{"compound": "SiBr4", "space_group": "P21/c", "system": "+1.5% uniaxial strain along [001]", "method": "PET-MAD-S 1.6+D3(BJ) (machine-learned potential)", "volume [Å³ per atom]": 33.5, "experiment": "unstrained SiBr4 (P21/c): volume = 33.91 Å³/atom (147 K, diffraction)"}
{"compound": "Li2TaNbO6", "space_group": "R-3", "method": "PW91", "computed band gap [eV]": 2.80}
{"compound": "ScPb2NbO6", "space_group": "Pmm2", "system": "+4.5% [010]/[001] shear strain", "method": "GGA-PBE", "mean distance to the nearest neighbour [Å]": 2.045, "shortest distance from Nb to its first shell of neighbours [Å]": 1.810, "longest distance from Nb to its first shell of neighbours [Å]": 2.040}
{"compound": "KNa2CrO3", "space_group": "P4_2/mnm", "method": "r²SCAN", "net moment [μB per atom]": 0.00}
{"compound": "Zr3Pt", "space_group": "P6_3/mmc", "method": "r²SCAN", "energy of formation [eV per atom]": -0.45}
{"compound": "cubic tantalum carbide", "method": "GGA-PBE", "energy of formation [eV per atom]": -0.64, "experiment": "formation enthalpy = -35 kcal/mol (298 K)"}
{"compound": "CdSn5Se6", "space_group": "Cmm2", "system": "-0.5% uniaxial strain parallel to [010]", "method": "rVV10", "longest distance from Cd to its first shell of neighbours [Å]": 2.731, "mean transverse strain [%]": 0.167}
{"compound": "cubic lithium iodide", "method": "GW (G0W0 from PBE)", "computed band gap [eV]": 6.11, "experiment": "band gap = 5.9 eV"}
{"compound": "Ta3SnTe6", "space_group": "P63/mcm", "method": "MACE-MPA-0 (machine-learned potential)", "lowest optical phonon at the zone centre (negative if imaginary) [cm⁻¹]": 17.59}
{"compound": "TiHfO4", "space_group": "Cmmm", "method": "revTPSS", "volume [Å³ per atom]": 11.6}
{"compound": "Mg2CdZnO4", "space_group": "Pm", "system": "+1.12% [001]/[010] shear strain", "method": "r²SCAN", "remark": "doubtful", "hole mass (harmonic mean over directions) [m_e]": 0.886}
{"compound": "SrCaScGeO6", "space_group": "F-43m", "method": "vdW-DF2", "remark": "doubtful: it includes the strain energy of another functional's geometry", "energy of formation [eV per atom]": -2.75}
{"compound": "Pb2TiTaO6", "space_group": "P4/mmm", "method": "WC", "density of states within about 0.2 eV of the Fermi level [states/eV per atom]": 0.290}
{"compound": "B2 nickel monoaluminide", "space_group": "Pm-3m", "method": "GGA-PBE", "volume [Å³ per atom]": 12.1, "experiment": "volume = 11.96 Å³/atom (diffraction)"}
{"compound": "Mo2S3Se", "system": "2D form, -0.75% uniaxial strain along the shortest lattice vector", "method": "SCAN", "remark": "doubtful", "hole mass (harmonic mean over directions) [m_e]": 3.135}
{"compound": "rock-salt calcium oxide", "system": "(001) in-plane biaxial strain of +2%", "method": "rigid-ion Morse (force field)", "energy relative to the unstrained cell [meV/atom]": 9.216, "mean in-plane stress, positive in tension [GPa]": 5.101}
{"compound": "MnZn", "space_group": "Pm-3m", "system": "(110) in-plane biaxial strain of -1%", "method": "WC", "net moment [μB per atom]": 1.39}
{"compound": "Cu3CoNi2P3", "space_group": "Amm2", "system": "-1.5% biaxial strain in the (010) plane, other dimensions held", "method": "MS2", "remark": "doubtful: it includes the strain energy of another functional's geometry", "energy relative to the unstrained cell [meV/atom]": -9.202}
{"compound": "LaYAl2O6", "space_group": "Imm2", "system": "uniaxially strained by -4.5% along [001], zero transverse strain", "method": "GGA-PBEsol", "mean distance to the nearest neighbour [Å]": 1.942, "shortest distance from Al to its first shell of neighbours [Å]": 1.851, "longest distance from Al to its first shell of neighbours [Å]": 1.908}
{"compound": "CoFe", "space_group": "Cmm2", "system": "(010) in-plane biaxial strain of +4.5%", "method": "MACE-MPA-0 (machine-learned potential)", "energy relative to the unstrained cell [meV/atom]": 48.75, "mean in-plane stress, positive in tension [GPa]": 13.33}
{"compound": "Ti2CoCu", "space_group": "P4/mmm", "method": "GGA-PBEsol", "lattice constant a [Å]": 4.250, "lattice constant c [Å]": 2.940, "density [g/cm³]": 6.825, "mean distance to the nearest neighbour [Å]": 2.584, "shortest distance from Ti to its first shell of neighbours [Å]": 2.584, "longest distance from Ti to its first shell of neighbours [Å]": 2.584}
{"compound": "Tl3ClBr2", "space_group": "P-6m2", "system": "(0001) in-plane biaxial strain of -1.2%", "method": "GGA-PBE", "hole mass (harmonic mean over directions) [m_e]": 0.427, "energy relative to the unstrained cell [meV/atom]": 0.797, "mean in-plane stress, positive in tension [GPa]": -0.257}
{"compound": "cadmium tetraphosphide", "space_group": "P4_12_12", "method": "HSE06@PBE", "computed band gap [eV]": 1.69, "experiment": "CdP4 (P21/c): band gap = 0.91 eV"}
{"compound": "rock-salt yttrium monoselenide", "system": "(001) in-plane biaxial strain of -2.4%", "method": "MACE-MPA-0 (machine-learned potential)", "remark": "without LO-TO splitting", "top optical phonon [cm⁻¹]": 201}